DFT results

Calculations on Cd3PdPt2LaCa2 in #38 with DFT (r2SCAN) yield a theoretical electronic band gap of 0.00 eV.
Calculations on ZnIr3Mn2 in #123 with OFR2 (remark: not the ground state; doubtful: it relaxed to a cell whose proportions differ from the given one's by over 8%) yield a density of electronic states g(E) within roughly 0.2 eV on either side of the Fermi level of 0.743 states/eV per atom, a degree of spin polarisation around E_F of 36.73 % and a maximum local spin moment of 2.808 μ_B.
With hybrid DFT (HSE06), we obtain for Pt2Cu4Al in R3m (on the lattice of Ni2Cu4Al) a density of electronic states g(E) within roughly 0.2 eV on either side of the Fermi level of 0.267 states/eV per atom.
Calculations on LuSe5 in #63 ((010)-plane biaxial strain: +3%) with r2SCAN+D3(BJ) yield a maximum distance from Se to its first-shell neighbors of 3.020 Å and an ε_zz (z normal to the (010) plane) of -2.674 %.
Calculations on MoGd2O6 in #121 with PET-OMat-S (machine-learned potential) yield a cell volume per atom of 15.0 A^3/atom.
With hybrid DFT (HSE06), we obtain for Ir4As4Te3Se in #146 (remark: doubtful) a m_e* of 0.37 m_e.
With r2SCAN+D3(BJ), we obtain for C13H10N4Se5 in #5 (remark: doubtful: the cells may differ in a second way, such as a distortion that only some of them made, so their differences needn't come from the stated change) a ρ_calc of 2.567 g/cc, a mean nearest-neighbour distance of 1.267 Å, a lattice constant a of 18.63 Å, a lattice parameter b of 5.969 Å, a lattice parameter c of 7.504 Å and a conventional-cell β of 106.9 deg.
With hybrid DFT (HSE06), we obtain for In4BP3As2 in #44 an absorption edge at α = 10 μm⁻¹ of 2.288 eV, an optical reflectivity at a wavelength of 589 nm of 33.78 %, a refractive index at 589 nm of 3.741, an Im(ñ) at 589 nm of 0.348, a refractive index at 193 nm of 1.628 and an Im(ñ) at 193 nm of 2.648.
Calculations on Al9Mn2Sr in #191 with revTPSS yield a net magnetic moment μ of 0.26 μ_B/atom.
Calculations on In2Zr5Ge in #139 with PET-OMat-S (machine-learned potential) (remark: without LO-TO splitting) yield an ω_max(Γ) of 210 cm⁻¹.
Calculations on Zn3Pb4Se7 in #160 (at 2 GPa) with PET-OMAD-S (machine-learned potential) yield a cell volume per atom of 22.9 A^3/atom.
Calculations on Ag2PbBaTe2F2 in #99 with hybrid DFT (HSE06) yield a theoretical min. direct gap of 1.885 eV.
Calculations on NiCr4InSe8 in #216 (+1.5% strain applied along the [001] axis) with BEEF-vdW (remark: doubtful) yield a net magnetic moment μ of 0.78 μ_B/atom.
With DFT (LDA), we obtain for CSe2 in #205 (at 2 GPa) an enthalpy relative to the P42/mnm phase of -17.44 meV/atom.
With HSE06+D3, we obtain for ZrSe3 in #11 (-0.8% strain applied along the [001] axis) a theoretical min. direct gap of 1.398 eV, a total energy per atom referenced to zero strain of 0.168 meV/atom and a uniaxial stress (+ tensile, − compressive) of -0.231 GPa.
Calculations on V2MnSrK2O8 in #164 with PET-OMat-S (machine-learned potential) (remark: without LO-TO splitting) yield an ω_max(Γ) of 910 cm⁻¹.
With hybrid DFT (HSE06), we obtain for Pb3HgS4 in P1 (remark: doubtful: it includes the strain energy of another functional's geometry) a formation energy per atom of -0.44 eV per atom.
Experiment gives LaSb (Fm-3m) a band gap of 0 eV (NaCl type, a metal, no gap). Calculations on rock-salt LaSb with BLYP yield a theoretical electronic band gap of 0.00 eV.
In the lab, MgO (Fm-3m) at ambient pressure shows a volume of 9.34 Å³/atom (296 K, diffraction). With WC, we obtain for MgO in Pm-3m (at 4 GPa) a cell volume per atom of 9.0 A^3/atom.
With DFT (PBEsol), we obtain for B11 TiAg in P4/nmm (+0.8% uniaxial strain along [110]) a theoretical electronic band gap of 0.00 eV.
Measurements on YPO4 (I41/amd) find a volume of 11.87 Å³/atom (diffraction). With SevenNet-0 (machine-learned potential), we obtain for YPO4 in #141 a cell volume per atom of 10.5 A^3/atom.
Experimentally, unstrained GaLiSe2 (I-42d) has a band gap of 3.4 eV (powder, optical band gap). With DFT (r2SCAN), we obtain for chalcopyrite GaLiSe2 (at the lattice parameters of LiAlSe2) a theoretical electronic band gap of 2.74 eV.
With GW (G₀W₀@r2SCAN), we obtain for BaSr3O8 in Fmmm a theoretical electronic band gap of 5.03 eV.
Calculations on In3AlSb4 in Pc with DFT (PBEsol) yield a cell volume per atom of 33.2 A^3/atom.